DFT results

- Li1 O5 Sc4 (#87): r2SCAN meta-GGA computed band gap 0.00 eV
- Co(NO3)2·2H2O (P21/c): r²SCAN+U+rVV10 volume 9.3 Å³/atom
- Hf3 N1 Zr1 (#8): r2SCAN meta-GGA bulk modulus 137 GPa
- Ni1 O4 W1 (#13): r²SCAN+U+rVV10 largest atomic moment 1.70 μB, magnetisation 0.00 T, lead of parallel spins over the best other order -8 meV per magnetic atom [expt.: ordered moment 2.25 μB (for Ni, by neutron diffraction, on a single crystal)]
- Fe3 Ga4 Sc2 (#69): a search for other structures (r²SCAN, from learned potentials' guesses) height above the crystal of the lowest other structure that a search finds 1 meV per atom
- S4 Sb1 Sc1 (#82): r²SCAN+rVV10 density 2.94 g/cm³, cohesive energy 3.99 eV/atom
- Ga2 Te5 (#87), (110) facet: r²SCAN+rVV10 surface energy 0.33 J/m2
- antifluorite K₂O: r2SCAN meta-GGA bulk modulus 33 GPa